DFT results

Compound, Space group, Case, Theory, Remark, Result, expt.
α-quartz GeO2, -, "(11-20) biaxial strain, ε = -0.75%", CHGNet 0.3.0 (machine-learned potential), -, average volume per atom 14.3 Å³ per atom, unstrained GeO2 (P3221): volume 13.53 Å³/atom (diffraction)
WMo2, Fmmm, -0.75% biaxial strain in the (001) plane, RPBE, -, DOS within ~0.2 eV of EF 0.541 states/eV per atom; mean Fermi velocity ⟨vF⟩ 7.661 10⁵ m/s, -
MgY2NiCu, Cmmm, -, PBEsol, -, a-axis lattice constant 10.49 angstrom; b lattice parameter 10.69 angstrom; lattice parameter c 3.597 angstrom; crystallographic density Dx 5.342 g/cm^3; average nearest-neighbor distance ⟨dNN⟩ 2.729 angstrom, -
NaH2AlCO5, Imma, -, HSE06@PBE, -, calculated minimum direct band gap 7.470 eV, -
ScPb2TaO6, Amm2, +1.5% biaxial strain in the (100) plane, PBE, -, harmonic mean of the directional hole effective masses 0.646 mₑ; ΔE vs. the undeformed cell 2.446 meV/atom; avg. in-plane stress (+ = tension) 1.984 GPa, -
α-Ga2O3, R-3c, uniaxial strain ∥ [0001]: +2%, r2SCAN, -, average Poisson strain -0.452 %, -
PbMgSSe, R3m, "(11-20) biaxial strain, ε = -1.6%", PBE, -, a-axis lattice constant 4.002 angstrom; lattice parameter c 19.97 angstrom; crystallographic density Dx 6.070 g/cm^3; average nearest-neighbor distance ⟨dNN⟩ 2.742 angstrom; distance from selenium to the closest atom in its first coordination shell 2.748 angstrom; d_max from Se to its first coordination shell 3.026 angstrom, -
NbV4Mo, F-43m, -, PET-OMAD-S (machine-learned potential), -, average volume per atom 14.2 Å³ per atom, -
Pb2HfTiO6, P4/mmm, -, PBEsol, -, a-axis lattice constant 4.041 angstrom; lattice parameter c 7.992 angstrom; crystallographic density Dx 9.373 g/cm^3; average nearest-neighbor distance ⟨dNN⟩ 2.136 angstrom, -
Ti6ZrN7, C2/m, -, PBEsol, -, formation enthalpy -1.94 eV/atom, -
Y2O3, P21/m, +0.75% biaxial strain in the (010) plane, PBEsol, -, average volume per atom 13.6 Å³ per atom, unstrained Y2O3 (Ia-3): volume 14.91 Å³/atom (diffraction)
PtSeTe, P3m1, at p = 1 GPa, vdW-DF2, doubtful: it relaxed to a cell whose proportions differ from the given one's by over 8%, DOS within ~0.2 eV of EF 0.323 states/eV per atom; mean Fermi velocity ⟨vF⟩ 4.211 10⁵ m/s, -